Calculated properties

Task: estimate the HSEsol result for B₃O₁₅P₃PbSr₂ (C2) (+3% uniaxial strain along [100]).
Answer: calculated smallest direct gap 6.669 eV

Task: estimate the hybrid DFT (HSE06) result for CN₄Si₂ (Aea2) (-4.5% biaxial strain in the (010) plane, other dimensions held).
Answer: calculated smallest direct gap 5.851 eV, hole mass (harmonic mean over directions) 1.783 m_e, energy relative to the unstrained cell 34.33 meV/atom and mean in-plane stress, positive in tension -9.334 GPa

Q: What does SCAN0 give for InNaO₂ (I4̄2d)?
A: The calculated smallest direct gap is 3.807 eV.
In experiments on InNaO2 (R-3m), the band gap is 3.9 eV (powder).

Task: estimate the hybrid DFT (HSE06) result for Cl₂HgSSb₂Se (Cm) (+1% biaxial strain in the (100) plane).
Answer: calculated smallest direct gap 1.960 eV

Task: estimate the rVV10 result for C₁₀H₂₄P₂O₄ (C2/m) (+2% uniaxial strain along [001]).
Answer: calculated smallest direct gap 3.213 eV

Task: estimate the GLLB-SC result for Cu2SiTe3 (Cc).
Answer: calculated smallest direct gap 0.908 eV

Task: estimate the HSE06@PBE result for In2SeS (P-3m1).
Answer: calculated smallest direct gap 1.315 eV

Q: What does DFT (LDA) give for C₃H₈ClNO₄ (P2₁/c) (at 2 GPa)?
A: The calculated smallest direct gap is 6.721 eV.

Task: estimate the hybrid DFT (HSE06) result for As₂Ba₄NPZn₂ (Pm).
Answer: calculated smallest direct gap 1.187 eV

Q: What does hybrid DFT (HSE06) give for Pb4CdS3Se2 (I4mm)?
A: The calculated smallest direct gap is 1.089 eV.

Task: estimate the hybrid DFT (HSE06) result for BiCa₄PS (I4mm) (at 1 GPa).
Answer: calculated smallest direct gap 1.448 eV

Task: estimate the revM06 result for cubic AlLaO₃ (Pm3̄m).
Answer: calculated smallest direct gap 6.957 eV
In the lab, AlLaO3 (perovskite, R-3c) shows a band gap of 5.6 eV.

Q: What does QSGW give for chalcopyrite-type CuN₂P (+1.6% biaxial strain in the (100) plane)?
A: The calculated smallest direct gap is 4.272 eV.

Q: What does r²SCAN+D3(BJ) give for C₂H₆S₂ (P2₁2₁2₁) (+1.5% shear strain between [100] and [010])?
A: The calculated smallest direct gap is 4.569 eV.

Q: What does M05 give for 9R-SZn?
A: The calculated smallest direct gap is 4.241 eV.
In the lab, SZn (sphalerite, F-43m) shows a band gap of 3.6 eV.

Q: What does DFT (LDA) give for C16H10HgN4O2 (P-1)?
A: The calculated smallest direct gap is 1.849 eV.

Task: estimate the SCAN result for CdCl₆CsIn (P312).
Answer: calculated smallest direct gap 4.247 eV

Task: estimate the mTASK result for CuAgGa4As2Te4 (C222).
Answer: calculated smallest direct gap 0.600 eV

Q: What does HSE06+D3 give for C₆H₁₀N₄O (P1̄) (at 1 GPa)?
A: The calculated smallest direct gap is 5.128 eV.

Task: estimate the SCAN0 result for zinc-blende Si₀.₅Sn₀.₅ (-0.75% biaxial strain in the (111) plane).
Answer: calculated smallest direct gap 2.405 eV, energy relative to the unstrained cell 1.639 meV/atom and mean in-plane stress, positive in tension -1.316 GPa

Q: What does HSE06+D3 give for C10H10O2S2 (C2/c) (+1.5% biaxial strain in the (010) plane, other dimensions held)?
A: The calculated smallest direct gap is 4.792 eV, the energy relative to the unstrained cell is 0.005 meV/atom and the mean in-plane stress, positive in tension is 0.357 GPa.

Task: estimate the r²SCANh result for orthorhombic SeSn (Pnma) (+1.5% uniaxial strain along [001]).
Answer: calculated smallest direct gap 1.591 eV
Measurements on unstrained SeSn (Pnma) find a smallest direct gap of 1.3 eV.

Q: What does hybrid DFT (HSE06) give for ordered MoS₁.₇₅Te₀.₂₅ (P3m1)?
A: The calculated smallest direct gap is 0.963 eV.

Q: What does GFN1-xTB (tight binding) give for SSeW (Pm) (+2.25% uniaxial strain along [001]) (remark: doubtful: it relaxed to a cell whose proportions differ from the given one's by over 8%)?
A: The calculated smallest direct gap is 1.653 eV.
Measurements on SSeW (alloy, P63/mmc) find an optical gap of 1.77 eV (1 layer, micro-photoluminescence peak).

Task: estimate the hybrid DFT (HSE06) result for BiCa₂NbO₆ (C2/m) (-3% uniaxial strain along [010], other dimensions held).
Answer: calculated smallest direct gap 3.108 eV, hole mass (harmonic mean over directions) 0.510 m_e, energy relative to the unstrained cell 9.759 meV/atom and uniaxial stress, positive in tension -7.188 GPa

Task: estimate the GW (G0W0@HSE06) result for As₂Se₄SnTe (P1) (on the lattice of Sb2SnTeSe4).
Answer: calculated smallest direct gap 2.131 eV

Q: What does OFR2 give for Rb2PdS2 (Cmc21)?
A: The calculated smallest direct gap is 1.537 eV.

Q: What does HSE06+D3 give for C₂F₄ (P2₁/c) (at 6 GPa)?
A: The calculated smallest direct gap is 6.990 eV.

Task: estimate the mBJ result for orthorhombic MgN₂Si (+0.8% uniaxial strain along [001]).
Answer: calculated smallest direct gap 5.866 eV
In the lab, MgN2Si (Pna21) shows a smallest direct gap of 6.35 eV (film, optical transmittance).

Task: estimate the DFT (PBEsol) result for Ag₄CS₆Si (Pm).
Answer: calculated smallest direct gap 0.204 eV

Task: estimate the DD-RSH-CAM result for C₂₂H₁₄N₂ (P2₁/c).
Answer: calculated smallest direct gap 3.717 eV

Q: What does TM give for AuLa₂LiO₂S₂ (P4̄m2)?
A: The calculated smallest direct gap is 1.595 eV.